Simulation summary

r2SCAN run on rutile IrO2 finished: bulk resistivity × MFP, c direction = 15.68 10⁻¹⁶ Ω m²
LAK run on Li2MgBr4 in Cmmm, under +0.75% shear between [100] and [001] finished: computed minimum direct band gap = 5.588 eV
HSE06 run on HfGe in Cmcm (remark: without LO-TO splitting) finished: ω_max(Γ) = 239 cm⁻¹
HSE06 run on MoO3-II in P21/m, +1.5% [001] uniaxial strain, lateral dimensions fixed finished: computed minimum direct band gap = 4.258 eV; vs experimental value: MoO3 (orthorhombic alpha-MoO3, Pnma): smallest direct gap 3.2 eV (nanostructure, diffuse reflectance spectroscopy)
PBEsol run on Ta2CrFe in Fm-3m finished: near-Fermi-level density of states (DOS, window half-width ≈ 0.2 eV) = 0.500 states/eV per atom, Fermi-surface average of vF = 3.025 10⁵ m/s
LDA run on Ni5SbTe2 in I4/mmm (remark: doubtful: it includes the strain energy of another functional's geometry) finished: formation enthalpy = -0.2 eV per atom
HSE06 run on ordered Rb0.5K0.5ClF in Cmcm (remark: doubtful: it includes the strain energy of another functional's geometry) finished: ΔH_mix relative to RbClF (I4/mmm) and KClF (I4/mmm) = 4.894 meV/atom
PBEsol run on IrNi2MgB in P4/mmm finished: elastic stiffness constant C33 = 502.3 GPa, elastic stiffness constant C44 = 69.54 GPa, Poisson's ratio (Hill) = 0.288, vL (polycrystal) = 5.741 km/s, polycrystalline transverse sound velocity = 3.131 km/s, elastic Debye temperature θD = 454.8 K
r2SCAN+D3(BJ) run on V2MoTe6 in C2/m finished: unit-cell edge length a = 17.18 angstrom, length of lattice vector b = 3.551 angstrom, cell parameter along the c axis = 7.985 angstrom, density = 7.097 g cm⁻³, mean distance to the closest neighbouring atom = 2.622 angstrom, angle between the a and c axes of the conventional cell = 112.2 degrees
rVV10 run on ordered ZrS1.25Te0.75 in P3m1 finished: elastic stiffness constant C33 = 39.72 GPa, elastic stiffness constant C44 = 6.99 GPa, Poisson's ratio (Hill) = 0.284
PBEsol run on Sc5InYN7 in R3m finished: formation enthalpy = -1.7 eV per atom
r2SCAN run on Mg6SSe2Te3 in Pm (remark: without LO-TO splitting) finished: ω_max(Γ) = 330 cm⁻¹
vdW-DF3-opt2 run on MgNaAgSnS4 in I-4 (remark: doubtful) finished: direction-averaged hole mass mh (harmonic mean) = 0.743 m_e
HSE06 run on Hf2Ge in I4/mcm, uniaxial [110] strain of +1% finished: computed bandgap energy = 0.0 eV; vs experimental value: unstrained Hf2Ge (I4/mcm): band gap 0 eV (metallic, no gap)
LDA run on Zr3S4Te2 in P-3m1 finished: computed bandgap energy = 0.0 eV
GW (G₀W₀@HSE06) run on PbMoSe4 in I41/a finished: computed minimum direct band gap = 1.035 eV